Computed values

LaMnAl₃ (No. 221), neutral Al-on-La antisite, 40-atom cell by HSE06 → density of states within about 0.4 eV of the Fermi level 0.285 states/eV per atom
Ba₂LaTi₃O₉ (No. 10), Nb replacing Ti (site 2 of 2), 1 in 6 by PBEsol+DMFT → largest lasting moment of a d shell in the paramagnet 0.440 μB, largest instantaneous moment of a d shell 1.539 μB
IrP₂ (010) (No. 14), 8.7 Å film by rev-vdW-DF2 → work function 5.33 eV
HfNbSn₂S₈ (No. 156), vanadium replacing Sn (site 2 of 2), 1 in 6 by r2SCAN+D3(BJ) → lattice constant a 3.583 Å, lattice constant c 23.57 Å, mean distance from the doped site to its 6 nearest neighbours 2.413 Å, change in volume per atom -1.184 %
HfFe4Pt (F-43m), Ta substituting for Hf, 1 in 4 by r²SCAN → density of states within about 0.4 eV of the Fermi level 0.707 states/eV per atom, spin polarisation near the Fermi level -48.58 %, net spin moment of the cell 37.69 μB, largest spin moment on one atom 2.551 μB
ordered Ag₃Ta₀.₅Nb₀.₅S₄ (No. 115), neutral vacancy on the Ag sublattice (site 2 of 3), 32-atom cell, from the pure elements by r²SCAN → formation energy 1.08 eV
ordered Ba₂NBr₀.₅I₀.₅ (No. 12) by HSE06 (remark: doubtful) → mean electron effective mass 0.55 m_e
ordered Sc₂Te₁.₇₅Se₁.₂₅ (No. 1) by LDA (remark: doubtful: it includes the strain energy of another functional's geometry) → formation energy -1.41 eV/atom
ScTaCo₂Bi₂ (No. 31) by HSE06 → calculated smallest direct gap 1.093 eV
SrRhZn (100) (No. 129), 4.5 Å film by PET-OMAD-S (machine-learned potential) → surface energy 0.88 J/m2
PtVMoSe₆, 2D sheet by PBEsol → density of states within about 0.4 eV of the Fermi level 0.440 states/eV per atom
PbS (P63/mmc) by PBEsol → volume 26.0 Å³/atom; vs measured: PbS (Fm-3m): volume = 25.91 Å³/atom (150 K, diffraction)